Calculated properties

Formula & Symmetry & System & Method & Remark & Result & experiment \\
\hline
Mn₂Rh₃Ge & P6₃/mmc, #194 & - & PET-OMat-S (machine-learned potential) & not the ground state & bulk modulus K 154 GPa & - \\
HfSn₄Se₁₀ & P3̄m1, #164 & - & HSE06+D3 & - & computed electronic band gap 1.23 eV & - \\
kesterite Cu₂ZnGeS₄ & I4̄, #82 & - & LDA & - & mean atomic volume 17.7 Å3/atom & - \\
CoGaAl & P4₂/mmc, #131 & uniaxially strained by +2% along [001] & TM & - & mean atomic volume 14.6 Å3/atom & - \\
PtCo₂Ni₂Al₅ & R3m, #160 & - & HSEsol & doubtful & spin polarization near the Fermi level 31.37 %; maximum local spin moment 1.550 μ_B & - \\
Cu₂As₂O₇ & C2/m, #12 & uniaxially strained by -0.8% along [001] & PET-OMat-S (machine-learned potential) & - & ΔE vs. the undeformed cell 0.132 meV per atom; uniaxial tensile stress (negative in compression) -0.380 GPa & - \\
Ca₂SnS₂Se₂ & I4/mmm, #139 & - & PET-OMat-S (machine-learned potential) & - & formation energy from the elements -1.02 eV/atom & - \\
C₃H₂₀Cl₂N₂O₅Pt & P1̄, #2 & 2 GPa & MACE-MPA-0+D3(BJ) (machine-learned potential) & without LO-TO splitting & highest optical phonon frequency at Γ 3684 cm^-1 & - \\
CaGa2S4 & I422 & - & MS2 & - & direction-averaged hole mass mh (harmonic mean) 0.804 m0 & - \\
TaW₃Pt₂ & Cmmm, #65 & - & r2SCAN & - & formation energy from the elements -0.18 eV/atom & - \\
Cu₂MnHfS₄ & I4̄2m, #121 & (010) biaxial strain, ε∥ = +2%, ε⊥ = 0 & HSE06 & - & me* 0.61 m0 & - \\
MnSTe & F-43m & - & PET-OMat-S (machine-learned potential) & - & min. optical phonon freq. at Γ (imag. as negative) 104.9 cm^-1 & - \\
Ge2MoTe4 & C2/m & - & PBEsol & - & mean density of states in a window of roughly ±0.2 eV centred on EF 0.434 states/eV per atom & - \\
C₂₀H₁₆Br₂ & P1̄, #2 & - & HSE06+D3 & - & mean atomic volume 10.7 Å3/atom & volume = 10.60 Å³/atom (133 K, diffraction) \\
Ru2Co11NiZn2 & I4/mmm & +2% biaxial strain in the (001) plane & PET-OMat-S (machine-learned potential) & - & mean atomic volume 11.6 Å3/atom & - \\
Ag3Cu4 & I4/mmm & -1% biaxial strain in the (001) plane & PET-OMat-S (machine-learned potential) & - & ΔE vs. the undeformed cell 0.384 meV per atom; average in-plane stress (tensile positive) -0.417 GPa & - \\
YInCO & R3̄m, #166 & - & LAK & - & computed minimum vertical band gap 0.864 eV & - \\
TaCuTe₅ & Cmcm, #63 & - & HSE06 & - & computed electronic band gap 0.00 eV & - \\
SiCl₂F₃I & Cmce, #64 & 0.5 GPa & rVV10 & - & direction-averaged hole mass mh (harmonic mean) 1.251 m0 & - \\
Mg₂AgAl & P6₃/mmc, #194 & - & MS-PBEl & - & mean density of states in a window of roughly ±0.2 eV centred on EF 0.300 states/eV per atom & - \\
GaB₂N₃ & P6̄m2, #187 & keeping the AlB₂N₃ lattice & r²SCAN+rVV10 & - & mean nearest-neighbour distance 1.622 Å; average nearest-neighbor distance at the 3-coordinate Ga site 1.732 Å & - \\
InGa₂AlSb₄ & Ama2, #40 & - & LDA & - & ΔE vs. I4̄ order 8.249 meV per atom & - \\
Fe₃GaGe₂ & P6/mmm, #191 & - & PBEsol & - & net spin moment 0.71 μ_B/atom & - \\
Mn₅Co & Cmmm, #65 & - & PET-OMat-S (machine-learned potential) & - & bulk modulus K 132 GPa & - \\